First-principles data

At the HSE06+D3 level, C8H6O4S2W in P-1, triclinic (at 2 GPa) shows a volume of 11.9 Å³ per atom. Experimentally, C8H6O4S2W (P-1) at ambient pressure has a volume of 13.60 Å³/atom (100 K, diffraction).
According to DFT (PBEsol), PbGe13Si2 in P3m1, trigonal has a density of states within about 0.4 eV of the Fermi level of 0.108 states/eV per atom.
At the DFT (PBEsol) level, Cd3Pb2SeTe4 in Immm, orthorhombic shows a volume of 28.6 Å³ per atom.
According to PBEsol+DMFT, V3Te2Se4 in Cm, monoclinic (-2% [010] uniaxial strain) has a largest lasting moment of a d shell in the paramagnet of 0.501 μB, a largest instantaneous moment of a d shell of 1.948 μB and a mass enhancement of the quasiparticles of 1.397.
At the vdW-DF-cx level, Li2Sn3PbTe6 in C2/m shows a density of states within about 0.4 eV of the Fermi level of 0.388 states/eV per atom.
At the hybrid DFT (HSE06) level, Sn5AuSc in P4/mmm, tetragonal shows a computed band gap of 0.00 eV.
According to DFT (r2SCAN), Ta2S5 in C2/c, monoclinic has a volume of 22.0 Å³ per atom.
At the DFT (r2SCAN) level, NiUBa2O6 in Fm-3m, cubic shows a Poisson's ratio (Hill average) of 0.299, a longitudinal speed of sound in a polycrystal of 5.160 km/s, a transverse speed of sound in a polycrystal of 2.764 km/s and an elastic Debye temperature of 377.3 K.
At the DFT (PBEsol) level, MgFeMnV in P-43m, cubic (remark: doubtful) shows a bulk modulus of 125 GPa.
According to DFT (PBEsol), Cr4W4Ta in I4/mmm, tetragonal has a bulk modulus of 286 GPa.
According to TPSSh, SnHgAgLiS3Te in P1, triclinic has a computed band gap of 1.15 eV.
According to MS-B86bl, ZnBaSb2 in P4/nmm, tetragonal (biaxially strained by +2.4% in the (001) plane, cell otherwise fixed) (remark: doubtful) has a density of states within about 0.2 eV of the Fermi level of 0.154 states/eV per atom.
At the PBEsol+U level, TiZrO4 in I41md, tetragonal shows a computed smallest direct gap of 2.740 eV. Experimentally, TiZrO4 (alloy, Pbcn) has a band gap of 3.65 eV (diffuse reflectance at room temperature).
At the SevenNet-0 (machine-learned potential) level, YLaNa2Te4 in P2/m, monoclinic shows a volume of 33.2 Å³ per atom.
At the DFT (PBEsol) level, InZnEu in Imm2, orthorhombic (+1.6% (001) biaxial strain) shows a spin polarisation near the Fermi level of 70.42 %, a largest spin moment on one atom of 6.826 μB, an energy relative to the unstrained cell of 3.300 meV/atom and a mean in-plane stress, positive in tension of 1.330 GPa.
At the DFT (r2SCAN) level, PtGe in P63/mmc, hexagonal shows a reflectance at 589 nm of 60.76 %, a refractive index at 589 nm of 2.185 and an extinction coefficient at 193 nm of 2.291.